{"formula": "ZrTi3Ge2", "sg": "Fmm2", "xc": "DFT (PBEsol)", "average volume per atom [Å³/atom]": 16.7}
{"formula": "Fe7Ni9", "sg": "I4/mmm", "xc": "DFT (PBEsol)", "remark": "not the ground state; doubtful: it relaxed to a cell whose proportions differ from the given one's by over 8%", "average volume per atom [Å³/atom]": 10.6}
{"formula": "In5Zn", "sg": "Pmma", "xc": "DFT (PBEsol)", "average volume per atom [Å³/atom]": 24.0}
{"formula": "hcp Ru", "sg": "P63/mmc", "case": "+1.5% uniaxial strain along [11-20]", "xc": "DFT-LDA", "average volume per atom [Å³/atom]": 13.1, "lab value": "unstrained Ru (P63/mmc): volume = 13.55 Å³/atom (diffraction)"}